Computed values

When the (100) surface plane of Mn-Fe-Ni compound MnFeNi in I4mm (thickness t = 6.1 Å) is calculated with MEAM (force field), the γ_surf is 1.97 J/m^2. When a Hf_Ga× center in Hf-Ga compound Hf5Ga3 in P6_3/mcm (32-atom supercell) is calculated with PBE, the DOS near E_F (about ±0.4 eV) is 0.776 states/eV per atom. We ran RPBE on half-Heusler HfNiSi and found that its directionally averaged hole effective mass (harmonic mean) is 0.682 mₑ. We ran PBEsol on a C_N center (site 1 of 8) in ordered Sn1.5Ge1.5N4 in Pm (6.25% C doping) and found that its a-axis length is 8.343 Å, its lattice parameter b is 3.234 Å, its lattice parameter c is 8.517 Å, its avg. dopant–NN distance (3 neighbors) is 2.027 Å and its volume change per atom is 1.557 %. When Bi3S2SbSe3Te in Cm is calculated with r2SCAN+rVV10, the V/N is 28.6 Å³/atom. When a (110)-oriented ordered Sc0.5Al0.5N surface in P4/mmm (thickness t = 10.7 Å) is calculated with r2SCAN, the calculated smallest direct gap is 1.730 eV. When the (11-20) surface plane of Hf-Ga compound HfGa in P-6m2 (thickness t = 10.9 Å) is calculated with LDA, the DOS near E_F (about ±0.2 eV) is 0.836 states/eV per atom. When Al2As2GaSb in Imm2 is calculated with PBEsol, the V/N is 24.8 Å³/atom. When a P_Se center (site 1 of 2) in Ga4SSe2Te in P3m1 (1 out of 8) is calculated with r2SCAN+D3(BJ) (remark: doubtful), the net spin magnetic moment per cell is 0.335 μB and the maximum spin magnetic moment on a single atom is 0.044 μB. We ran PBEsol on CoNiSi4 in Pmmn and found that its a-axis length is 3.765 Å, its lattice parameter b is 5.340 Å, its lattice parameter c is 7.541 Å, its density is 5.038 g/cc, its mean nearest-neighbor separation is 2.290 Å and its shortest interatomic distance d_min is 2.275 Å. We ran r2SCAN on Al6As4PSb in Cm and found that its S-wave velocity of the polycrystalline material is 3.420 km/s and its Debye temperature from elastic wave velocities is 395.3 K. When a (110)-oriented zinc-blende BN surface (thickness t = 5.1 Å) is calculated with HSE06@PBE, the calculated smallest direct gap is 4.961 eV. Measurements on BN (hexagonal (h-BN), P63/mmc) find a smallest direct gap of 6.4 eV (film, 300 K, photocurrent spectroscopy). We ran rev-vdW-DF2 on a 2D sheet of BiSb3Sn2Te8 in Pm (thickness 1 layer) and found that its IP is 5.13 eV. When Al2As7B2In4Sb in Amm2 is calculated with PBEsol, the V/N is 23.8 Å³/atom. When a 2D sheet of MoSeTe in R3m (3-layer stack) is calculated with PBE+D3(BJ) (remark: doubtful), the electron affinity (EA) is 5.34 eV. When a Ta_Ti× center in titanium tantalum carbide TiTaC2 in R-3m (28-atom supercell, elemental reference states) is calculated with PBEsol, the E_form is 0.55 eV. We ran PBE on an In_Si center in tetragonal Pt2Si (1 out of 8) and found that its DOS near E_F (about ±0.4 eV) is 0.294 states/eV per atom. We ran PET-OMAD-S (machine-learned potential) on B2 CuSc in Pm-3m and found that its V/N is 16.5 Å³/atom. Experimentally, CuSc (Pm-3m) has a volume of 17.26 Å³/atom (diffraction). When the (001) surface plane of W-Mo compound WMo6 in C2/m (thickness t = 15.7 Å) is calculated with RPBE, the DOS near E_F (about ±0.2 eV) is 0.785 states/eV per atom. When ordered Ge0.5Si0.5O2 in P2_1 is calculated with HSE06@PBE, the calculated band gap is 6.29 eV. When bcc In is calculated with PBEsol, the V/N is 25.3 Å³/atom. When In (I4/mmm) is measured, the volume is 26.02 Å³/atom (diffraction). When a (110)-oriented B1 HLi surface (thickness t = 5.7 Å) is calculated with WC, the calculated smallest direct gap is 3.263 eV. When YScN2 in P4/mmm is calculated with PBE, the formation energy per atom is -1.74 eV atom⁻¹. We ran PBEsol on Fe substituting for Ni in LaNi2Ge2 in I4/mmm (1 in 10) and found that its a-axis length is 4.153 Å, its lattice parameter c is 9.808 Å, its avg. dopant–NN distance (4 neighbors) is 2.376 Å and its volume change per atom is 0.177 %. We ran PW91 on K in Fm-3m and found that its calculated band gap is 0.00 eV. As measured, K (Im-3m) has a band gap of 0 eV (a metal, no gap). When a (11-20)-oriented C2SiZr surface in P3m1 (thickness t = 6.6 Å) is calculated with PBE0@PBE, the calculated band gap is 1.53 eV. We ran rev-vdW-DF2 on the Mg-Al compound MgAl in R-3m and found that its compression modulus is 47 GPa. We ran WC on an In_Sn center (site 1 of 2) in CGe5Si4Sn2 in P1 (1 out of 4) (remark: doubtful: it includes the strain energy of another functional's geometry) and found that its energy of substitution is 0.08 eV. When a (001)-oriented orthorhombic PtSi surface in Pnma (thickness t = 14.8 Å) is calculated with rev-vdW-DF2, the work function is 4.86 eV. Experiment gives PtSi (Pnma) a work function of 4.97 eV. We ran PBE+D3(BJ) on Al substituting for Ge in a sheet of SnGeS4 (25% Al) (remark: doubtful) and found that its net spin magnetic moment per cell is 0.412 μB and its maximum spin magnetic moment on a single atom is 0.034 μB. We ran r2SCAN+D3(BJ) on IMoP in P6_3mc and found that its a-axis length is 3.379 Å, its lattice parameter c is 12.60 Å, its density is 6.762 g/cc, its mean nearest-neighbor separation is 2.554 Å and its average spacing between adjacent layers is 6.302 Å. We ran rigid-ion Morse (force field) on monoclinic O2Zr in P2_1/c and found that its V/N is 11.8 Å³/atom. Experimentally, it has a volume of 11.72 Å³/atom (diffraction).